Computed values

At the revTPSS level, InNbO4 (P2/c) shows a G_iso of 62.6 GPa, a Young's modulus of a randomly oriented polycrystal of 167 GPa, an isotropic Poisson's ratio of 0.335, a C11 of 250 GPa, a C12 of 143 GPa and a C13 of 143 GPa.
According to optB88-vdW, cobalt disulphide (Pa-3, cubic) has a G_iso of 71.0 GPa, a Young's modulus of a randomly oriented polycrystal of 177 GPa, an isotropic Poisson's ratio of 0.249, a C11 of 212 GPa, a C12 of 70.1 GPa and a C13 of 70.1 GPa.
According to BEEF-vdW, hcp Mg (P63/mmc) has a G_iso of 18.2 GPa, a Young's modulus of a randomly oriented polycrystal of 46.6 GPa, an isotropic Poisson's ratio of 0.280, a C11 of 61.0 GPa, a C12 of 25.2 GPa and a C13 of 21.0 GPa. In experiments on Mg (P63/mmc), the shear modulus is 16.2 GPa, the Young's modulus is 44.8 GPa (298 K), the Poisson's ratio is 0.277 (hcp (A3)), the C11 is 59.5 GPa (hcp), the C12 is 26.2 GPa (hexagonal, single crystal, 293 K, ultrasonic) and the C13 is 20.8 GPa (single crystal, 298 K, adiabatic).
At the SCAN level, tetragonal lead tungsten oxide shows a G_iso of 26.9 GPa, a Young's modulus of a randomly oriented polycrystal of 72.7 GPa, an isotropic Poisson's ratio of 0.349, a C11 of 115 GPa, a C12 of 71.5 GPa and a C13 of 59.5 GPa.
According to vdW-DF-cx, zircon-type holmium(III) phosphate has a G_iso of 66.7 GPa, a Young's modulus of a randomly oriented polycrystal of 175 GPa, an isotropic Poisson's ratio of 0.311, a C11 of 292 GPa, a C12 of 32.0 GPa and a C13 of 100 GPa. Experimentally, it has a Young's modulus of 170 GPa (polycrystal, 98% dense) and a Poisson's ratio of 0.299 (polycrystal, 98% dense).
According to RPBE, O'3-NaNiO2 (C2/m) has a G_iso of 57.3 GPa, a Young's modulus of a randomly oriented polycrystal of 142 GPa, an isotropic Poisson's ratio of 0.241, a C11 of 118 GPa, a C12 of 70.3 GPa and a C13 of 40.8 GPa.
According to r2SCAN+D3, half-Heusler ZrNiSn (F-43m) has a G_iso of 83.8 GPa, a Young's modulus of a randomly oriented polycrystal of 209 GPa, an isotropic Poisson's ratio of 0.245, a C11 of 266 GPa, a C12 of 71.1 GPa and a C13 of 71.1 GPa. Experiment gives ZrNiSn (F-43m) a shear modulus of 75.1 GPa (half-Heusler, isotropic polycrystal, printed as c44, RUS), a Young's modulus of 241.1 GPa (half-Heusler, polycrystal, hot-pressed, nanoindentation) and a Poisson's ratio of 0.262 (half-Heusler, polycrystal, PECS sintered).
At the optB86b-vdW level, rock-salt NaF (Fm-3m) shows a G_iso of 32.8 GPa, a Young's modulus of a randomly oriented polycrystal of 80.2 GPa, an isotropic Poisson's ratio of 0.222, a C11 of 106 GPa, a C12 of 19.3 GPa and a C13 of 19.3 GPa. Experimentally, NaF (Fm-3m) has a shear modulus of 30.7 GPa, a Young's modulus of 77 GPa (polycrystal, 298 K), a Poisson's ratio of 0.24 (cubic, 293 K, polycrystal average from single-crystal data), a C11 of 108.5 GPa (4.2 K) and a C12 of 24.3 GPa (NaCl structure, single crystal, 298 K, adiabatic, ultrasonic).
At the SCAN level, cubic perovskite barium metatitanate shows a G_iso of 121 GPa, a Young's modulus of a randomly oriented polycrystal of 297 GPa, an isotropic Poisson's ratio of 0.230, a C11 of 319 GPa, a C12 of 115 GPa and a C13 of 115 GPa. In experiments on it, the Young's modulus is 120 GPa (cubic, ceramic, above Tc), the C11 is 214 GPa (cubic) and the C12 is 140 GPa (cubic). In experiments on BaTiO3 (P4mm), the Poisson's ratio is 0.3 (ceramic, approximate value). In experiments on BaTiO3 (tetragonal, P4mm), the shear modulus is 67 GPa (polycrystal, 293 K, isotropic average from single-crystal data).
At the rev-vdW-DF2 level, YAG (Y3Al5O12) (Ia-3d) shows a G_iso of 106 GPa, a Young's modulus of a randomly oriented polycrystal of 265 GPa, an isotropic Poisson's ratio of 0.251, a C11 of 315 GPa, a C12 of 108 GPa and a C13 of 108 GPa. As measured, it has a shear modulus of 114 GPa (single crystal, 295 K, from measured single-crystal elastic constants), a Young's modulus of 280 GPa (garnet, 300 K), a Poisson's ratio of 0.25 (single crystal, 295 K, from measured single-crystal elastic constants), a C11 of 333 GPa (cubic) and a C12 of 106.4 GPa (single crystal).
At the PBE+D3 level, 1T-titanium(IV) selenide shows a G_iso of 30.4 GPa, a Young's modulus of a randomly oriented polycrystal of 74.1 GPa, an isotropic Poisson's ratio of 0.219, a C11 of 118 GPa, a C12 of 25.9 GPa and a C13 of 18.8 GPa. In experiments on it, the C11 is 120 GPa (trigonal, single crystal, inelastic neutron scattering) and the C12 is 42 GPa.
According to HSE06+D3, molybdenum boron carbide (Cmcm, orthorhombic) has a G_iso of 233 GPa, a Young's modulus of a randomly oriented polycrystal of 580 GPa, an isotropic Poisson's ratio of 0.245, a C11 of 646 GPa, a C12 of 234 GPa and a C13 of 250 GPa. In the lab, it shows a Young's modulus of 460 GPa (orthorhombic).